Computed values

crystal, symmetry, system, method, remark, result, observed
orthorhombic Ba₃Ge₂Si₂, Immm, "As_Si, substitution level 1/10", r²SCAN, -, DOS within ~0.4 eV of E_F 0.486 states/eV per atom, -
Au2AgIn2Sn, P-4m2, "Bi substituting for Sn, 1 in 4", HSE06, -, substitutional energy 0.20 eV, -
hexagonal Fe₃Ge, -, -, PET-OMat-S (machine-learned potential), -, ΔH_f -0.10 eV per atom, -
(010)-oriented orthorhombic ordered Mg₀.₅Zn₀.₅Te surface, Pna2₁, 8.9 Å thin film, HSE06, -, calculated minimum direct band gap 3.237 eV, -
orthorhombic Co₃NbTi₂, Imma, -, PET-OMat-S (machine-learned potential), -, bulk modulus B_0 177 GPa, -
rhombohedral MgBaSeSO₈, R3, -, r²SCAN, -, m_e* 0.74 m0, -
SrMg2Zn2O5, C2/m, -, PBEsol, -, ΔH_f -2.17 eV per atom, -
tetragonal PbSnIn₂Pt₄Ba₄Ge₈, I4mm, -, BEEF-vdW, -, DOS within ~0.4 eV of E_F 0.376 states/eV per atom, -
MnFe2Ga, Immm, "(010) surface, 8.0 Å film", HISS, doubtful: it includes the strain energy of another functional's geometry, surface energy per unit area 1.16 J m-2, -
Ti2Pd2InSb, Fdd2, "neutral Ti interstitial, 24-atom cell", HSE06, "doubtful: the moment doesn't fit the electron count, so bands are partly filled on this k-mesh", calculated occupied-unoccupied gap 0.000 eV; M_tot per cell 3.75 μ_B; largest atomic spin magnetic moment 1.381 μ_B, -
A15 Mo3Pt, Pm-3n, "W substituting for Mo, 1 in 24", r²SCAN, -, DOS within ~0.4 eV of E_F 0.975 states/eV per atom, -
(110)-oriented monoclinic Cu₂AgLa₈ surface, C2/m, 14.9 Å thin film, r²SCAN, -, vacuum work function 2.65 eV, -
(110)-oriented tetragonal InPd₂Mg₃ surface, P4/mmm, 8.7 Å thin film, rev-vdW-DF2, -, vacuum work function 4.06 eV, -
Nb2Se, P4/nmm, "sheet, 1 layer", r2SCAN-L, doubtful: it includes the strain energy of another functional's geometry, ΔH_f -0.55 eV per atom, -
tetragonal HgTl₂SiSe₄, I4̄2m, "neutral V_Tl, 32 atoms per supercell", SOGGA, -, calculated max. energy gap near E_F 0.905 eV; calculated occupied-unoccupied gap 0.000 eV, -
(100)-oriented γ-tellurium dioxide surface, -, 10.7 Å thin film, r2SCAN+D4, -, E_vac − E_VBM 6.86 eV, -
CoSe2, P-3m1, -, r2SCAN+rVV10, -, V/N 17.8 Å³ per atom, CoSe2 (Pa-3): volume 16.76 Å³/atom (diffraction)
(110)-oriented L21-AlNi₂Ti surface, -, 6.2 Å thin film, r2SCAN+rVV10, -, calculated energy gap 0.00 eV, "bulk AlNi2Ti (Heusler, Fm-3m): band gap 0 eV (a metal, no gap)"
tetragonal Ga₄Pd₃PtSr₂, P4̄m2, "neutral V_Pd (4-fold site), vs. pure elements, 30 atoms/cell", r²SCAN, -, defect formation enthalpy ΔH_f 1.10 eV, -
YRuAl11, C2/m, "Lu substituting for Y, 1 in 4", SOGGA, doubtful: it includes the strain energy of another functional's geometry, substitutional energy 0.41 eV, -
(101̄0)-oriented rhombohedral Zn₄Sc₂MgCa surface, R3̄m, 6.8 Å thin film, r²SCAN, -, DOS within ~0.2 eV of E_F 0.615 states/eV per atom, -
TiVGe, Pnma, "(001) surface, 16.0 Å film", PBEsol, -, surface energy per unit area 2.58 J m-2, -
tetragonal PdSe (palladium(II) selenide), P4₂/m, "Zr_Pd (site 2 of 3), substitution level 1/16", MACE-MPA-0 (machine-learned potential), -, substitutional energy -1.65 eV, -
(100)-oriented orthorhombic Pt₂MgCa₂ surface, Immm, 8.6 Å thin film, HSE06, doubtful: it includes the strain energy of another functional's geometry, surface energy per unit area 0.99 J m-2, -